Co3 Fe1 Ni2 (P3m1, #156) was studied in MACE-MPA-0 (machine-learned potential), where its elastic stiffness c44 equals 55.38 GPa, its Poisson's ratio (Hill) equals 0.327, its aggregate compressional wave velocity V_P equals 5.481 km/s, its v_t (polycrystal) equals 2.777 km/s and its Debye temperature from elastic constants equals 414.8 K.
Within MACE-MPA-0 (machine-learned potential), Ca2TiBiO6 (R3) is found to have an elastic stiffness c44 of 32.54 GPa, a Poisson's ratio (Hill) of 0.323, an aggregate compressional wave velocity V_P of 5.325 km/s, a v_t (polycrystal) of 2.724 km/s and a Debye temperature from elastic constants of 378.1 K.
Within PET-OMat-S (machine-learned potential), ordered Mg0.2Zn0.8S0.4Se0.6 (R3m, #160) is found to have an elastic stiffness c44 of 21.27 GPa, a Poisson's ratio (Hill) of 0.304, an aggregate compressional wave velocity V_P of 4.643 km/s, a v_t (polycrystal) of 2.462 km/s and a Debye temperature from elastic constants of 288.8 K.
Within PET-OMat-S (machine-learned potential), Ni3 Pt1 (I4/mmm, #139) is found to have an elastic stiffness c44 of 114.5 GPa, a Poisson's ratio (Hill) of 0.317, an aggregate compressional wave velocity V_P of 5.032 km/s, a v_t (polycrystal) of 2.604 km/s and a Debye temperature from elastic constants of 378.0 K.
Ca4AsS2Cl (I4/mmm) was studied in PET-OMAD-S (machine-learned potential), where its elastic stiffness c44 equals 25.26 GPa, its Poisson's ratio (Hill) equals 0.234, its aggregate compressional wave velocity V_P equals 5.683 km/s, its v_t (polycrystal) equals 3.349 km/s and its Debye temperature from elastic constants equals 385.5 K.
Within PBEsol, Fe1 Ga2 Mn1 Ni4 (P4/mmm, #123) is found to have an elastic stiffness c44 of 112.7 GPa, a Poisson's ratio (Hill) of 0.336, an aggregate compressional wave velocity V_P of 5.655 km/s, a v_t (polycrystal) of 2.812 km/s and a Debye temperature from elastic constants of 416.8 K.
Within SevenNet-0 (machine-learned potential), Al1 Cu1 Ni1 Sc1 (P-3m1, #164) is found to have an elastic stiffness c44 of 34.87 GPa, a Poisson's ratio (Hill) of 0.356, an aggregate compressional wave velocity V_P of 5.355 km/s, a v_t (polycrystal) of 2.528 km/s and a Debye temperature from elastic constants of 343.6 K.
Cu4 P5 U2 (I4/mmm, #139) was studied in PET-OMat-S (machine-learned potential), where its elastic stiffness c44 equals 73.78 GPa, its Poisson's ratio (Hill) equals 0.281, its aggregate compressional wave velocity V_P equals 4.924 km/s, its v_t (polycrystal) equals 2.717 km/s and its Debye temperature from elastic constants equals 360.3 K.
Au8 Rh1 (I4/mmm, #139) was studied in PET-OMat-S (machine-learned potential), where its elastic stiffness c44 equals 28.36 GPa, its Poisson's ratio (Hill) equals 0.442, its aggregate compressional wave velocity V_P equals 3.082 km/s, its v_t (polycrystal) equals 0.991 km/s and its Debye temperature from elastic constants equals 129.4 K.
Ca4 Cl1 S2 Sb1 (I4/mmm, #139) was studied in PET-OMAD-S (machine-learned potential), where its elastic stiffness c44 equals 20.76 GPa, its Poisson's ratio (Hill) equals 0.213, its aggregate compressional wave velocity V_P equals 4.968 km/s, its v_t (polycrystal) equals 2.998 km/s and its Debye temperature from elastic constants equals 337.0 K.
Within MACE-MPA-0 (machine-learned potential), TiFePtZn (F-43m) is found to have an elastic stiffness c44 of 88.69 GPa, an ω_max(Γ) of the simulation cell of 235.0 1/cm, a Poisson's ratio (Hill) of 0.418, an aggregate compressional wave velocity V_P of 4.364 km/s, a v_t (polycrystal) of 1.634 km/s and a Debye temperature from elastic constants of 229.5 K.
Ga2 Rh2 Sn1 (P-3m1, #164) was studied in PET-OMAD-S (machine-learned potential), where its elastic stiffness c44 equals 17.78 GPa, its Poisson's ratio (Hill) equals 0.386, its aggregate compressional wave velocity V_P equals 4.455 km/s, its v_t (polycrystal) equals 1.917 km/s and its Debye temperature from elastic constants equals 252.1 K.
Within EAM (force field), Au3Pd (I4/mmm) is found to have an elastic stiffness c44 of 48.98 GPa, a Poisson's ratio (Hill) of 0.411, an aggregate compressional wave velocity V_P of 3.500 km/s, a v_t (polycrystal) of 1.363 km/s and a Debye temperature from elastic constants of 181.0 K.
Within PET-OMat-S (machine-learned potential), ordered Ga0.5Al0.5Sb0.625As0.375 (P3m1, #156) is found to have an elastic stiffness c44 of 25.52 GPa, a Poisson's ratio (Hill) of 0.250, an empirical Vickers hardness estimate of 4.605 GPa, an aggregate compressional wave velocity V_P of 4.468 km/s, a v_t (polycrystal) of 2.579 km/s and a Debye temperature from elastic constants of 282.0 K.
Within PET-OMat-S (machine-learned potential), Fe1 Ir1 Mo1 Sn1 (R3m, #160) is found to have an elastic stiffness c44 of 60.72 GPa, an ω_max(Γ) of the simulation cell of 221.9 1/cm, a Poisson's ratio (Hill) of 0.335, an aggregate compressional wave velocity V_P of 4.804 km/s, a v_t (polycrystal) of 2.394 km/s and a Debye temperature from elastic constants of 319.3 K.
Ag1 Li8 (I4/mmm, #139) was studied in PET-OMat-S (machine-learned potential), where its elastic stiffness c44 equals 12.29 GPa, its Poisson's ratio (Hill) equals 0.305, its aggregate compressional wave velocity V_P equals 4.138 km/s, its v_t (polycrystal) equals 2.193 km/s and its Debye temperature from elastic constants equals 276.1 K.
Within SevenNet-l3i5 (machine-learned potential), Au2 Mg1 (P6_3/mmc, #194) is found to have an elastic stiffness c44 of 4.58 GPa, a Poisson's ratio (Hill) of 0.449, an aggregate compressional wave velocity V_P of 2.895 km/s, a v_t (polycrystal) of 0.878 km/s and a Debye temperature from elastic constants of 113.8 K.
face-centered cubic iridium was studied in LDA, where its elastic stiffness c44 equals 296.1 GPa, its Poisson's ratio (Hill) equals 0.256, its aggregate compressional wave velocity V_P equals 5.606 km/s, its v_t (polycrystal) equals 3.211 km/s and its Debye temperature from elastic constants equals 442.2 K. As measured, it has a C44 of 256 GPa (single crystal, 300 K), a Poisson's ratio of 0.26, a longitudinal speed of sound of 5.416 km/s (cubic, 0 K), a transverse speed of sound of 3.29 km/s (polycrystal) and a Debye temperature of 420 K (low-temperature value).
Al2 Ru1 (Fm-3m, #225) (in the PtAl2 lattice) was studied in LDA, where its elastic stiffness c44 equals 39.89 GPa, its Poisson's ratio (Hill) equals 0.332, its aggregate compressional wave velocity V_P equals 5.640 km/s, its v_t (polycrystal) equals 2.828 km/s and its Debye temperature from elastic constants equals 368.6 K. In experiments on unstrained Al2 Ru1 (orthorhombic TiSi2 type, Fddd), the Debye temperature is 520 K (ceramic, from elastic constants, ultrasonic pulse echo).
Within GFN1-xTB (tight binding), Cd1 Pb4 Se1 Te4 (I4/mmm, #139) is found to have an elastic stiffness c44 of 10.94 GPa, a Poisson's ratio (Hill) of 0.334, an aggregate compressional wave velocity V_P of 3.771 km/s, a v_t (polycrystal) of 1.885 km/s and a Debye temperature from elastic constants of 203.9 K.
Within SevenNet-0 (machine-learned potential), La3 Pt4 Sc1 (P4/mmm, #123) (in the Ca3ScPt4 lattice) is found to have an elastic stiffness c44 of 28.85 GPa, a Poisson's ratio (Hill) of 0.448, an aggregate compressional wave velocity V_P of 3.513 km/s, a v_t (polycrystal) of 1.078 km/s and a Debye temperature from elastic constants of 133.3 K.
Hf3 O8 Sc5 (R-3m, #166) was studied in SevenNet-l3i5 (machine-learned potential), where its elastic stiffness c44 equals 64.37 GPa, its Poisson's ratio (Hill) equals 0.370, its aggregate compressional wave velocity V_P equals 5.302 km/s, its v_t (polycrystal) equals 2.409 km/s and its Debye temperature from elastic constants equals 358.7 K.
Ba1 Ca2 N1 P1 (P4/mmm, #123) was studied in SevenNet-l3i5 (machine-learned potential), where its elastic stiffness c44 equals 23.32 GPa, its Poisson's ratio (Hill) equals 0.222, its aggregate compressional wave velocity V_P equals 5.248 km/s, its v_t (polycrystal) equals 3.137 km/s and its Debye temperature from elastic constants equals 352.6 K.
Ag1 Na1 Si1 Te4 Zn1 (I-4, #82) was studied in PET-MAD-S 1.6 (machine-learned potential), where its elastic stiffness c44 equals 10.23 GPa, its Poisson's ratio (Hill) equals 0.356, its aggregate compressional wave velocity V_P equals 3.276 km/s, its v_t (polycrystal) equals 1.547 km/s and its Debye temperature from elastic constants equals 164.4 K.
Mn3 Pt1 (Pm-3n, #223) was studied in r²SCAN (remark: not the ground state), where its elastic stiffness c44 equals 36.96 GPa, its largest single-site spin moment (m_max) equals 3.860 μB, its Poisson's ratio (Hill) equals 0.321, its aggregate compressional wave velocity V_P equals 4.399 km/s, its v_t (polycrystal) equals 2.258 km/s and its Debye temperature from elastic constants equals 304.1 K. In experiments on Mn3 Pt1 (Pm-3m), the ordered moment is 3 μB (for Mn, 77 K, neutron powder diffraction).
Cu1 In1 Sn1 (R-3m, #166) was studied in PET-OMat-S (machine-learned potential), where its elastic stiffness c44 equals 24.22 GPa, its Poisson's ratio (Hill) equals 0.331, its aggregate compressional wave velocity V_P equals 3.368 km/s, its v_t (polycrystal) equals 1.691 km/s and its Debye temperature from elastic constants equals 200.9 K.
chalcopyrite AgTlTe2 (in the AgInTe2 lattice) was studied in r²SCAN, where its elastic stiffness c44 equals 17.15 GPa, its Poisson's ratio (Hill) equals 0.380, its aggregate compressional wave velocity V_P equals 2.966 km/s, its v_t (polycrystal) equals 1.307 km/s and its Debye temperature from elastic constants equals 135.5 K.
Within MACE-MPA-0 (machine-learned potential), Co1 Cu2 Ga1 Se4 (I-42m, #121) is found to have an elastic stiffness c44 of 28.97 GPa, a Poisson's ratio (Hill) of 0.352, an aggregate compressional wave velocity V_P of 3.969 km/s, a v_t (polycrystal) of 1.894 km/s and a Debye temperature from elastic constants of 227.6 K.
Be3 Hg1 S4 (P-43m, #215) was studied in r²SCAN, where its elastic stiffness c44 equals 48.70 GPa, its Poisson's ratio (Hill) equals 0.295, its aggregate compressional wave velocity V_P equals 5.704 km/s, its v_t (polycrystal) equals 3.076 km/s and its Debye temperature from elastic constants equals 397.1 K.
Within PET-MAD-S 1.6 (machine-learned potential), BePbSn2As4 (I-4) is found to have an elastic stiffness c44 of 0.56 GPa and a Poisson's ratio (Hill) of 0.461.
Within r²SCAN, Ru3 V1 (Pm-3m, #221) is found to have an elastic stiffness c44 of 193.7 GPa, a Poisson's ratio (Hill) of 0.290, an aggregate compressional wave velocity V_P of 6.723 km/s, a v_t (polycrystal) of 3.654 km/s and a Debye temperature from elastic constants of 510.4 K.
F1 H5 Rb2 Si1 (I4mm, #107) was studied in PET-MAD-S 1.6 (machine-learned potential), where its elastic stiffness c44 equals 8.05 GPa, its Poisson's ratio (Hill) equals 0.282, its aggregate compressional wave velocity V_P equals 3.395 km/s, its v_t (polycrystal) equals 1.871 km/s and its Debye temperature from elastic constants equals 249.6 K.